Calculated properties

Formula & Symmetry & System & Theory & Remark & Result & observed \\
\hline
Fe$_{3}$CoB$_{2}$ & Fmm2, No. 42 & - & DFT-HSE06 & - & density of states within about 0.2 eV of the Fermi energy 0.302 states/eV per atom; spin polarization around the Fermi energy -19.32 %; largest atomic spin magnetic moment 3.102 μ_B & - \\
CuAg7Ge & Imm2 & - & DFT-PBEsol & - & E$_{form}$ 0.06 eV/atom & - \\
Ti$_{2}$Cd & C2/m, No. 12 & - & HSEsol & - & volume 17.6 Å³ per atom & Ti2Cd (I4/mmm): volume = 18.36 Å³/atom (diffraction) \\
CaMnSiCO$_{6}$ & R3, No. 146 & - & DFT-PBEsol & - & Hill shear modulus 29.09 GPa; Young's modulus (Voigt–Reuss–Hill average) 78.50 GPa; highest zone-center phonon frequency of the computed cell 1354 cm^-1; largest atomic spin magnetic moment 4.276 μ_B; enthalpy of mixing ΔH$_{mix}$ from the R-3 end members CaMnC$_{2}$O$_{6}$ and CaMnSi$_{2}$O$_{6}$ 30.78 meV per atom; ν (Hill average) 0.349 & - \\
PtCu$_{2}$Sn$_{2}$ & P-6m2, No. 187 & - & PET-MAD-S 1.6 (machine-learned potential) & - & E$_{form}$ -0.12 eV/atom & - \\
L12 TaCo$_{3}$ & - & +0.75% biaxial strain in the (001) plane & DFT-r2SCAN & without LO-TO splitting & top zone-centre optical mode 274 cm^-1 & - \\
TiNbIn & I4mm, No. 107 & - & DFT-PBEsol & - & lowest optical-branch frequency at the BZ center (negative for an imaginary mode) 167.7 cm^-1 & - \\
ZnSiO$_{3}$ & C2/m, No. 12 & - & PET-OMat-S (machine-learned potential) & - & bulk modulus B 166 GPa & ZnSiO3 (ilmenite): bulk modulus = 216 GPa (K' assumed 4, static compression XRD) \\